We ran SevenNet-l3i5 (machine-learned potential) on Mn3FeSb4 in P2/m and found that its bulk modulus is 46 GPa. We ran PET-OMat-S (machine-learned potential) on Sr4Sn3 in I-43d and found that its bulk modulus is 31 GPa. When NbNiCuAl in P4mm is calculated with PET-OMat-S (machine-learned potential), the bulk modulus is 159 GPa. We ran PET-OMat-S (machine-learned potential) on ordered In0.75Ga0.25Bi in P-43m and found that its bulk modulus is 31 GPa. We ran PET-MAD-S 1.6 (machine-learned potential) on Ti3Mo3Al2C4 in P-3m1 and found that its bulk modulus is 162 GPa. When AgMo3 in P4/mmm is calculated with DFT-PBEsol, the bulk modulus is 207 GPa. When Li2ZnMnO4 in P-6m2 is calculated with PET-OMat-S (machine-learned potential), the bulk modulus is 101 GPa. When PbGe in F-43m is calculated with RPBE, the bulk modulus is 30 GPa. When K2NaAlAs2 in Ibam is calculated with DFT-PBE, the bulk modulus is 22 GPa. When SnCO4 in I-4 is calculated with MACE-MPA-0+D3(BJ) (machine-learned potential), the bulk modulus is 36 GPa. We ran DFT-PBEsol on Ac2ZnSn in Fm-3m and found that its bulk modulus is 49 GPa. We ran GFN1-xTB (tight binding) on wurtzite InP in P6_3mc and found that its bulk modulus is 68 GPa. Measurements on InP (F-43m) find a bulk modulus of 71 GPa (from measured elastic constants). When LiNiO2 in P4/mmm is calculated with DFT-PBEsol, the bulk modulus is 193 GPa. When Ni in Fm-3m is calculated with DFT-PBE, the bulk modulus is 199 GPa. Measurements on it find a bulk modulus of 188 GPa (fcc, 0 K). We ran DFT-PBE on Ca6SnPbO2 in Fm-3m and found that its bulk modulus is 53 GPa. When InN is calculated with DFT-PBE, the bulk modulus is 120 GPa. Experiment gives it a bulk modulus of 140 GPa (wurtzite, 300 K, adiabatic, derived from measured elastic constants). We ran PET-OMat-S (machine-learned potential) on HfWO4 in I-4m2 (remark: doubtful: it relaxed to a cell whose proportions differ from the given one's by over 8%) and found that its bulk modulus is 176 GPa. We ran PET-OMat-S (machine-learned potential) on IrCu2 in I4/mmm and found that its bulk modulus is 197 GPa. When ordered In0.5Al0.5P in P3m1 is calculated with DFT-PBEsol, the bulk modulus is 76 GPa. When rock-salt ScN in Fm-3m is calculated with WC, the bulk modulus is 213 GPa. When it is measured, the bulk modulus is 221 GPa (powder, synchrotron XRD in a diamond anvil cell to 53.9 GPa). When MnFeAu2 in Pmmm is calculated with PET-OMat-S (machine-learned potential) (remark: doubtful: it relaxed to a cell whose proportions differ from the given one's by over 8%), the bulk modulus is 123 GPa. When HgMg3S3Te in Cm is calculated with SevenNet-l3i5 (machine-learned potential), the bulk modulus is 46 GPa. When wurtzite GaAs in P63mc is calculated with PBEsol+D3(BJ), the bulk modulus is 71 GPa. In experiments on GaAs (F-43m), the bulk modulus is 75.5 GPa (300 K, adiabatic). When Al3PSb2 in P3m1 (on the lattice of Al3AsSb2) is calculated with DFT-PBEsol, the bulk modulus is 52 GPa. We ran PET-OMAD-S (machine-learned potential) on InGa3Sb3As in P3m1 and found that its bulk modulus is 48 GPa. When LiMgBi in P4/nmm is calculated with PET-OMat-S (machine-learned potential), the bulk modulus is 36 GPa. We ran Stillinger-Weber (force field) on Hg6SSe4Te in P3m1 and found that its bulk modulus is 51 GPa. We ran PET-OMat-S (machine-learned potential) on Ga5AlSb6 in R3 and found that its bulk modulus is 44 GPa. We ran GFN1-xTB (tight binding) on InGa2P3 in P6_3mc and found that its bulk modulus is 72 GPa. When MnCoSb2As2 in Pm is calculated with MACE-MPA-0 (machine-learned potential), the bulk modulus is 65 GPa. We ran GFN1-xTB (tight binding) on ordered Sn0.25Si0.75C in Amm2 and found that its bulk modulus is 194 GPa. We ran MACE-MPA-0 (machine-learned potential) on Ba3Y2O6 in I4/mmm and found that its bulk modulus is 82 GPa.